Computed values

Task: estimate the HLE17 result for AgGa2SbSe2 [I-4m2].
Answer: density of electronic states g(E) within roughly 0.2 eV on either side of the Fermi level 0.041 states/eV per atom

Q: What does HISS give for chalcopyrite ZnSiN2 (ε_biax = -2% in the (110) plane)?
A: The theoretical bandgap is 5.22 eV.

Task: estimate the optB86b-vdW result for 3C-SiC [#216].
Answer: mean atomic volume 10.5 Å³/atom
Experiment gives it a volume of 10.35 Å³/atom (diffraction).

Q: What does r²SCAN+SOC give for BaPdAlIn [#160] (at the lattice parameters of BaPdZnIn)?
A: The density of electronic states g(E) within roughly 0.2 eV on either side of the Fermi level is 0.709 states/eV per atom and the Fermi-surface average of v_F is 3.998 10⁵ m/s.

Q: What does PBEsol give for CaMg2SeS2 [Immm]?
A: The hole effective mass m_h* harmonically averaged over directions is 0.454 m0, the G_Hill is 42.93 GPa, the Young's modulus (Voigt–Reuss–Hill average) is 105.8 GPa, the highest Γ-point phonon frequency of the simulation cell is 287.6 1/cm, the CaMg2S3–CaMg2Se3 mixing energy (Immm endmembers as reference) is 10.34 meV/atom and the Poisson's ratio from the Hill-averaged bulk and shear moduli is 0.232.

Task: estimate the r2SCAN result for K2AcScSe4 [#10].
Answer: mean atomic volume 30.6 Å³/atom

Task: estimate the HSE06 result for InGa2BP4 [#160].
Answer: theoretical bandgap 0.81 eV

Q: What does r2SCAN give for LaNiO2 [P4/mmm] (-2.4% biaxial strain in the (001) plane) (remark: doubtful; without LO-TO splitting)?
A: The top zone-centre optical mode is 625 1/cm.

Q: What does PBEsol give for Sr4TeSI2 [P2/m]?
A: The θ_D from elastic constants is 200.9 K.

Q: What does SCAN+rVV10 give for HfScCo [#46]?
A: The density of electronic states g(E) within roughly 0.4 eV on either side of the Fermi level is 0.959 states/eV per atom.

Task: estimate the r2SCAN result for ScNbO4 [#88] (at the lattice parameters of YNbO4).
Answer: theoretical bandgap 3.71 eV
Measurements on unstrained ScNbO4 (monoclinic wolframite-type, P2/c) find a band gap of 4.8 eV (powder, UV-vis diffuse reflectance).

Task: estimate the r²SCAN+D3(BJ) result for K2ThBr6 [#162] (+2% [11-20] uniaxial strain, lateral dimensions fixed).
Answer: strain energy 0.942 meV/atom and uniaxial normal stress (compression negative) 0.371 GPa